First-principles data

Crystal  Symmetry  Case  Theory  Remark  Calculated smallest direct gap [eV]  expt.
Ge1 Mg2 O6 Si1  Cc  -  HSEsol  -  5.511  -
Pb2HfTiO6  Fm-3m  +0.75% biaxial strain in the (001) plane  PBEsol0  doubtful: the step to a band edge, which was taken from another method's bands, may not hold here  4.640  -
Br1 Tl1  Pm-3m  lattice fixed to that of TlCl  LDA  -  1.038  unstrained Br1 Tl1 (CsCl structure, Pm-3m): smallest direct gap 3.02 eV (4.2 K, X6+ to X6-)
cubic CsSnBr3  Pm-3m  -  optB86b-vdW  -  0.549  -
Ge3SiO8  C2  +2% biaxial strain in the (001) plane  HSE06@PBE  -  5.735  -
F6 Li1 Mg2 Na1  Amm2  biaxially strained by -1% in the (100) plane  HSE06@PBE  -  9.571  -
Al1 Cu3 In2 O6  C2/m  -  AM05  -  1.164  -
Ba1 Ga1 Ge1 H1  P3m1  -  r2SCAN  -  0.509  -
elpasolite Na2LiAlH6  -  +2% strain along [110], no Poisson relaxation  r2SCAN  -  3.475  -
α-GeTe  -  -  HSE06  -  1.047  -
Ga2 In2 S1 Se3  P3m1  -3% [11-20] uniaxial strain  GW (G₀W₀@PBEsol)  -  1.358  -
CuGaSSe  Pmm2  -  GW (G₀W₀@PBE)  -  0.444  CuGaSSe (I-42d): optical gap 1.92 eV (temperature not clearly stated, probably 77 K, absorption)
Hf1 O6 Pb1 Sr2  P4/mmm  -  PBEsol  -  1.295  -
Sr2CaO3  P-3m1  -2.4% biaxial strain in the (0001) plane  revPBE+D3  -  3.526  -
MgCd2Zn3O6  C222  -  PBE  -  0.545  -
B1 PbTe  -  biaxially strained by -0.5% in the (001) plane  PBE  -  0.782  unstrained PbTe (rocksalt, Fm-3m): smallest direct gap 0.32 eV (300 K)
Sb1 Sc1 Se1 Te2  -  2D sheet  HSE06  -  1.373  -
Cu2 S2 Sr1  I4/mmm  lattice fixed to that of BaCu2S2  PBE0  -  2.550  -
Mo1 S3 Se1 W1  Cm  biaxially strained by +1.5% in the (100) plane  HSE06@PBE  -  1.714  -
Br1 Cl5 Cs2 Tl2  I4mm  -3.6% strain along [100], no Poisson relaxation  PBEsol  -  1.167  -
Hf2 O8 Si1 Sn1  P-1  biaxially strained by +0.5% in the (010) plane  HSE06@PBE  -  4.799  -
C4 Sn1 Ti3  P-43m  -  HSE06  -  2.339  -
Al1 N1  P6_3/mmc  +1.5% strain along [11-20], no Poisson relaxation  GW (G₀W₀@PBE)  -  6.521  Al1 N1 (F-43m): smallest direct gap 5.93 eV (film, spectroscopic ellipsometry)
Br1 N1 Zn2  -  2D sheet  LDA  -  0.995  -
ZnTe  F-43m  -  HSE06  -  2.252  band gap 2.26 eV (298 K)
Sn2NBr  -  sheet, -0.8% uniaxial strain in its plane, at right angles to a shortest lattice vector  HSE06@PBE  -  1.186  -
Bi1 Cu1 Se3 Sr1  Cmcm  lattice fixed to that of SrBiCuS3  PBE  -  1.497  -
Ag1 O3 Ta1  R-3c  -  r2SCAN+rVV10  -  2.316  -
InGa4As5  I-4m2  -  HSE06  -  1.073  Ga0.8In0.2As (alloy, F-43m): band gap 1.13 eV (film, 300 K, direct; epitaxial single crystal on (100) GaAs, n = 1e17-1e18 cm-3, electroreflectance)
PbZrO3  Amm2  at 1.5 GPa  r2SCAN  -  3.331  -
Lu1 O3 Y1  P3m1  biaxially strained by +3% in the (0001) plane  HSE06@PBE  -  5.680  -
ordered Cd0.25Zn0.75O  R3m  biaxially strained by +0.75% in the (0001) plane  PBEsol  doubtful: the gap is so narrow that the bands may be crossed or inverted  0.066  Cd0.25Zn0.75O (alloy, P63mc): band gap 2.46 eV (film, near-band-edge luminescence)